How well do first-principles methods describe EuIrIn4 (Cmcm)?

### Volume
| source | value | notes |
|---|---|---|
| DFT (r2SCAN) | 23.7 Å³/atom | calculated |
| measured | 23.69 Å³/atom | 293 K, diffraction |